First-principles data

| compound | space group | measured | method | result |
|---|---|---|---|---|
| ScGaHfO5 | P21/m | - | DFT-r2SCAN | calculated direct gap Eg^dir 5.15 eV |
| YTaF8 | P-1 | - | HSE06+D3 | calculated direct gap Eg^dir 7.46 eV; crystal density 5.49 g/cc |
| ordered Cd0.5Zn0.5GeAsP | C2, monoclinic | - | DFT-HSE06 | calculated direct gap Eg^dir 1.37 eV |
| B3C2N3 | R-3c | - | DFT-HSE06 | calculated direct gap Eg^dir 2.60 eV |
| calcite-type AlBO3 | - | - | DFT-HSE06 | calculated direct gap Eg^dir 8.09 eV; crystal density 3.61 g/cc |
| Zr2SiN4 | P21/c | - | DFT-r2SCAN | calculated direct gap Eg^dir 2.06 eV |
| Zn2Mg2SiN4 | Pbca, orthorhombic | - | DFT-r2SCAN | calculated direct gap Eg^dir 1.33 eV |
| Cu3K2O4 | C2/m, monoclinic | - | r2SCANh | calculated direct gap Eg^dir 2.19 eV; crystal density 4.90 g/cc; signed distance to the hull of all other phases (positive above) 101 meV atom⁻¹ |
| NaSb | P21/c, monoclinic | band gap 0.8 eV (monoclinic, approximate) | DFT-HSE06 | calculated direct gap Eg^dir 1.11 eV |
| SbB3O6 | C2 | - | DFT-HSE06 | calculated direct gap Eg^dir 5.83 eV |
| alpha-Cu2P2O7 | C2/c, monoclinic | - | DFT-HSE06 | calculated direct gap Eg^dir 4.34 eV |
| AlB3C3 | Pnma, orthorhombic | - | DFT-HSE06 | calculated direct gap Eg^dir 2.68 eV |
| OsScBa4Li2O6F6 | I4/mmm, tetragonal | - | DFT-HSE06 | calculated direct gap Eg^dir 2.74 eV |
| Be3SiS5 | P63mc, hexagonal | - | DFT-HSE06 | calculated direct gap Eg^dir 3.05 eV |
| Si2O3Se | Ima2, orthorhombic | - | DFT-HSE06 | calculated direct gap Eg^dir 5.20 eV |
| In2FeMnO6 | Pc, monoclinic | - | DFT-HSE06 | calculated direct gap Eg^dir 2.05 eV |
| K2CuMn2(SH)S3 | Pmc21 | - | DFT-HSE06 | calculated direct gap Eg^dir 3.24 eV |
| Cu2ZnMnAs2O8 | P21/m, monoclinic | - | r2SCAN+U | calculated direct gap Eg^dir 0.68 eV |
| MnO2 | Pbcn, orthorhombic | MnO2 (P42/mnm): band gap 0.26 eV (powder) | DFT-r2SCAN | calculated direct gap Eg^dir 1.02 eV |
| AlBe4O4N | Imm2, orthorhombic | - | DFT-HSE06 | calculated direct gap Eg^dir 5.26 eV |
| W2TiO7 | P-1, triclinic | - | HSE06+D3 | calculated direct gap Eg^dir 0.42 eV; crystal density 7.94 g/cc |
| SrCaAlAsO6 | Cm | - | DFT-HSE06 | calculated direct gap Eg^dir 3.82 eV; calculated band-gap energy (incl. SOC) 3.82 eV |
| BiSn2InLiCs3 | P212121, orthorhombic | - | HSEsol | calculated direct gap Eg^dir 1.33 eV; calculated band-gap energy (incl. SOC) 1.31 eV; crystal density 4.54 g/cc; signed distance to the hull of all other phases (positive above) 89 meV atom⁻¹ |
| Zn4As2Se | C2, monoclinic | - | r2SCAN+rVV10 | calculated direct gap Eg^dir 0.86 eV |
| MnLaF6 | P21/c, monoclinic | - | r2SCAN+U | calculated direct gap Eg^dir 2.27 eV |
| MnInO5As | C2/c, monoclinic | - | r2SCAN+U+rVV10 | calculated direct gap Eg^dir 1.09 eV |
| Ag2GeO3 | Aem2 | - | DFT-r2SCAN | calculated direct gap Eg^dir 0.58 eV |
| NiLiN | Pmc21, orthorhombic | - | DFT-r2SCAN | calculated direct gap Eg^dir 0.69 eV |
| BiCaK | P4/nmm, tetragonal | - | DFT-HSE06 | calculated direct gap Eg^dir 1.64 eV; calculated band-gap energy (incl. SOC) 1.20 eV |
| LiB5O2N4 | P-4m2, tetragonal | - | DFT-HSE06 | calculated direct gap Eg^dir 6.18 eV |
| SnAu2Cs2 | I41/amd, tetragonal | - | DFT-HSE06 | calculated direct gap Eg^dir 0.94 eV; calculated band-gap energy (incl. SOC) 0.82 eV |
| Ca2Cu3Mn3Tc8O24 | Pm-3 | - | DFT-HSE06 | calculated direct gap Eg^dir 1.82 eV; crystal density 6.19 g/cc; signed distance to the hull of all other phases (positive above) 41 meV atom⁻¹ |